Q: What does DFT-r2SCAN give for higher manganese silicide Mn4Si7?
A: The calculated least direct gap is 1.07 eV.
In the lab, Mn4Si7 (P-4c2) shows a smallest direct gap of 0.9 eV (film, optical absorption).